monoclinic Sr2YAgSe4 in P2/m, #10 by DD-RSH-CAM → theoretical smallest direct gap 2.541 eV
cubic indium monotelluride in Fm-3m, #225 by BLYP → volume 34.3 Å³/atom; vs experimental value: volume = 29.22 Å³/atom (diffraction)